Calculated properties

tetragonal SrAcGaO4 (space group I4mm) was studied in HSE, where its computed bandgap energy equals 4.89 eV.
orthorhombic RbCsAuBi (space group Ama2) was studied in r²SCAN+D3(BJ)-ATM (remark: doubtful), where its orientationally averaged electronic relative permittivity ε_r,∞ equals 7.254 and its mean long-wavelength refractive index equals 2.693.
rhombohedral SnSbSe3 (space group R-3) was studied in HSE06+D3(BJ), where its mean atomic volume equals 26.6 Å³ per atom.
tetragonal Ca3Hf2O7 (space group I4/mmm) was studied in SevenNet-0 (machine-learned potential), where its mean atomic volume equals 14.2 Å³ per atom.
tetragonal Ag2ScInS4 (space group I-4) was studied in r²SCAN+D3(BJ), where its computed direct band gap equals 2.038 eV.
In experiments on SnS2 (berndtite, P-3m1) at ambient pressure, the band gap is 2.1 eV. Within N12-SX, 2H-SnS2 (space group P-3m1) (at 3 GPa) is found to have a computed bandgap energy of 2.10 eV.
In experiments on unstrained ZnAs2 (monoclinic, P21/c), the band gap is 1.05 eV (exciton optical spectroscopy). Within HSE, tetragonal ZnAs2 (space group I4122) (on the lattice of CdAs2) is found to have a computed direct band gap of 1.052 eV.
Within GAM, Ni2AuSn (space group Fm-3m) is found to have an elastic tensor component C44 of 102.4 GPa and a Voigt-Reuss-Hill Poisson ratio ν_VRH of 0.330.
Within GGA-PBEsol, monoclinic PdAu4Sn (space group C2/m) (+0.75% biaxial strain in the (010) plane) (remark: without LO-TO splitting) is found to have a highest optical phonon frequency at Γ of 148 cm⁻¹.
Within r²SCAN, cubic MgYCu2 (space group Fm-3m) is found to have a mean atomic volume of 18.1 Å³ per atom.
PtSeSO8 (space group Cm) (+0.8% biaxial strain in the (010) plane) was studied in rev-vdW-DF2, where its mean atomic volume equals 14.0 Å³ per atom.
Within GGA-PBEsol, trigonal ordered Nb2W0.5Mo0.5 (space group P-3m1) is found to have a min. optical phonon freq. at Γ (imag. as negative) of 143.6 cm⁻¹, a phonon contribution to the basal-plane electrical resistivity at 300 K of 8.881 μΩ cm, a phonon-limited resistivity along the c axis at 300 K of 9.090 μΩ cm, an electron-phonon coupling strength λ of 0.562 and a mean free path l_e of conduction electrons at 300 K of 7.225 nm.
Within DFT-LDA, tetragonal Cd2AgGaTe4 (space group I-42m) (on the lattice of Mg2AgGaTe4) is found to have a computed bandgap energy of 0.45 eV.
Within DFT-LDA, triclinic SeTe2 (space group P1) (+0.5% biaxial strain in the (001) plane) is found to have a min. optical phonon freq. at Γ (imag. as negative) of 52.27 cm⁻¹.
Within WC, LuBiO2 (space group R-3m) is found to have an electronic DOS in a window of about ±0.4 eV centered on the Fermi energy of 0.173 states/eV per atom.
orthorhombic Co4Ni (space group Immm) was studied in MS0, where its magnetic moment per atom equals 1.56 Bohr magnetons per atom.